Simulation summary

Compound	Symmetry	Case	Method	Remark	Theoretical energy gap [eV]	experiment
monoclinic GaGe₃C₃N	Pm, monoclinic	same cell size and shape as GaSi₃C₃N	BEEF-vdW	-	2.33	-
MoWPt8	P4/m	-	optB86b-vdW	-	0.00	-
wurtz-stannite Ag₂CdSiS₄	-	(010) plane strained biaxially by -1.2%	DD-PBE0	-	2.36	unstrained Ag2CdSiS4 (Pmn21): band gap = 2.56 eV (powder, diffuse reflectance)
hexagonal intermetallic Mg₂LaZn₃	P6/mmm, hexagonal	-	r2SCAN-L	-	0.00	-
Mg2HfZrN4	P2/m	-	MS-PBEl	-	1.35	-
HfMoGe	Pnma	+1.5% uniaxial strain along [010], other dimensions held	r2SCAN+D3(BJ)	-	0.00	-
rhombohedral WV₂C₂ (tungsten vanadium carbide)	R3̄m, rhombohedral	-	DFT (PBEsol)	-	0.00	-
orthorhombic Mg₂NiN₂ (magnesium nickel nitride)	Fmmm, orthorhombic	-	DFT (PBEsol)	doubtful: it relaxed to a cell whose proportions differ from the given one's by over 8%	0.00	-